{"compound": "orthorhombic CaGe2O5", "system": "substitutional Cr on the Ge site (6-fold site), 1 out of 8", "method": "RS-DDH", "computed maximum bandgap in the neighbourhood of the Fermi energy [eV]": 3.626, "computed energy of the lowest unoccupied state relative to the highest occupied state [eV]": 3.626, "total spin moment per cell [μ_B]": 2, "maximum atom-resolved spin moment [μ_B]": 1.791}
{"compound": "KHBrI", "space_group": "Pm", "system": "neutral interstitial K, 48-site supercell", "method": "HSE06", "computed maximum bandgap in the neighbourhood of the Fermi energy [eV]": 4.415, "maximum atom-resolved spin moment [μ_B]": 0.020}
{"compound": "TiPtS2Se2", "space_group": "Pm", "method": "r2SCAN+rVV10", "computed maximum bandgap in the neighbourhood of the Fermi energy [eV]": 0.652, "computed energy of the lowest unoccupied state relative to the highest occupied state [eV]": 0.652}
{"compound": "RbNa2Cu3P2", "space_group": "R-3m", "method": "LDA", "computed maximum bandgap in the neighbourhood of the Fermi energy [eV]": 0.528, "computed energy of the lowest unoccupied state relative to the highest occupied state [eV]": 0.528}
{"compound": "KMgAgSe2", "space_group": "C2/m", "method": "rSCAN", "computed maximum bandgap in the neighbourhood of the Fermi energy [eV]": 2.205, "computed energy of the lowest unoccupied state relative to the highest occupied state [eV]": 2.205}
{"compound": "In2GaAl2N5", "space_group": "I-4m2", "system": "neutral Al-on-Ga antisite, 50-atom cell", "method": "r2SCAN", "computed maximum bandgap in the neighbourhood of the Fermi energy [eV]": 1.374, "computed energy of the lowest unoccupied state relative to the highest occupied state [eV]": 1.374}
{"compound": "K3LaBr6", "space_group": "R-3", "system": "Na substituting for K (site 1 of 2), 1 in 12", "method": "AM05", "computed maximum bandgap in the neighbourhood of the Fermi energy [eV]": 4.091, "computed energy of the lowest unoccupied state relative to the highest occupied state [eV]": 4.091}
{"compound": "Ba3HfTi2O9", "space_group": "P-3m1", "system": "Sb substituting for Ti, 1 in 6", "method": "SCAN+rVV10", "computed maximum bandgap in the neighbourhood of the Fermi energy [eV]": 2.814, "computed energy of the lowest unoccupied state relative to the highest occupied state [eV]": 0.000}
{"compound": "Pb2SnSeTe2", "space_group": "P1", "method": "HSE06", "computed maximum bandgap in the neighbourhood of the Fermi energy [eV]": 0.576, "computed energy of the lowest unoccupied state relative to the highest occupied state [eV]": 0.576}
{"compound": "CsY2F7", "space_group": "Cmmm", "method": "AM05", "computed maximum bandgap in the neighbourhood of the Fermi energy [eV]": 6.926, "computed energy of the lowest unoccupied state relative to the highest occupied state [eV]": 6.926}
{"compound": "In7GaSe5S3", "space_group": "P3m1", "system": "substitutional Al on the In site (site 1 of 7), 4.76% Al substitution", "method": "GW (G₀W₀@r2SCAN)", "computed maximum bandgap in the neighbourhood of the Fermi energy [eV]": 1.439, "computed energy of the lowest unoccupied state relative to the highest occupied state [eV]": 1.439}
{"compound": "Cs2PtCl2Br2", "space_group": "Pmm2", "system": "Se substituting for Br, 1 in 8", "method": "HSE06", "computed maximum bandgap in the neighbourhood of the Fermi energy [eV]": 1.347, "computed energy of the lowest unoccupied state relative to the highest occupied state [eV]": 1.347, "total spin moment per cell [μ_B]": 1, "maximum atom-resolved spin moment [μ_B]": 0.408}
{"compound": "K2ZnTe2", "space_group": "C2/c", "system": "neutral interstitial K, 30-site supercell", "measured": "undoped K2ZnTe2 (Ibam): band gap 3.0 eV (powder, optical)", "method": "HSE06", "computed maximum bandgap in the neighbourhood of the Fermi energy [eV]": 2.644, "computed energy of the lowest unoccupied state relative to the highest occupied state [eV]": 0.000}
{"compound": "ferroelectric LiTaO3", "system": "substitutional As on the Ta site, 1 out of 8", "measured": "undoped LiTaO3 (R3c): band gap 4.53 eV (powder, diffuse reflectance)", "method": "TASK", "computed maximum bandgap in the neighbourhood of the Fermi energy [eV]": 3.903, "computed energy of the lowest unoccupied state relative to the highest occupied state [eV]": 3.903}
{"compound": "Sb2STe2", "space_group": "Cm", "method": "ωB97X", "remark": "doubtful", "computed maximum bandgap in the neighbourhood of the Fermi energy [eV]": 3.039, "computed energy of the lowest unoccupied state relative to the highest occupied state [eV]": 3.039}
{"compound": "GaAlBAs3", "space_group": "Pm", "method": "OFR2", "computed maximum bandgap in the neighbourhood of the Fermi energy [eV]": 0.623, "computed energy of the lowest unoccupied state relative to the highest occupied state [eV]": 0.623}
{"compound": "chalcopyrite AgInTe2", "system": "substitutional Al on the In site, 25% Al substitution", "measured": "undoped AgInTe2 (I-42d): band gap 1.04 eV", "method": "SCAN0", "computed maximum bandgap in the neighbourhood of the Fermi energy [eV]": 1.990, "computed energy of the lowest unoccupied state relative to the highest occupied state [eV]": 1.990}
{"compound": "ferroelectric LiNbO3", "measured": "band gap 4.19 eV (ultraviolet reflectivity)", "method": "HSE06", "computed maximum bandgap in the neighbourhood of the Fermi energy [eV]": 5.039, "computed energy of the lowest unoccupied state relative to the highest occupied state [eV]": 5.039}
{"compound": "FeB2O4", "space_group": "C2/c", "system": "neutral missing O atom (3-fold site), 28-site supercell", "method": "HSE06", "remark": "not the ground state", "computed maximum bandgap in the neighbourhood of the Fermi energy [eV]": 3.201, "computed energy of the lowest unoccupied state relative to the highest occupied state [eV]": 3.201, "total spin moment per cell [μ_B]": 16, "maximum atom-resolved spin moment [μ_B]": 3.616}
{"compound": "Mg2Cd5STe6", "space_group": "Cm", "method": "HSE06", "computed maximum bandgap in the neighbourhood of the Fermi energy [eV]": 1.820, "computed energy of the lowest unoccupied state relative to the highest occupied state [eV]": 1.820}
{"compound": "PtS", "space_group": "P42/m", "measured": "PtS (P42/mmc): optical gap 0.8 eV (300 K, direct)", "method": "rSCAN", "computed maximum bandgap in the neighbourhood of the Fermi energy [eV]": 0.406, "computed energy of the lowest unoccupied state relative to the highest occupied state [eV]": 0.406}
{"compound": "LiNbO2", "space_group": "P6_3/mmc", "system": "substitutional Co on the Nb site, 5.56% Co substitution", "method": "HSE06", "remark": "doubtful", "computed maximum bandgap in the neighbourhood of the Fermi energy [eV]": 0.820}
{"compound": "Cd8STe7", "space_group": "Amm2", "system": "substitutional Br on the Te site (site 4 of 4), 1 out of 14", "method": "HSE06", "computed maximum bandgap in the neighbourhood of the Fermi energy [eV]": 1.325, "computed energy of the lowest unoccupied state relative to the highest occupied state [eV]": 0.000}
{"compound": "Ga2Al2P3As", "space_group": "Pm", "method": "r2SCAN0", "computed maximum bandgap in the neighbourhood of the Fermi energy [eV]": 3.029, "computed energy of the lowest unoccupied state relative to the highest occupied state [eV]": 3.029}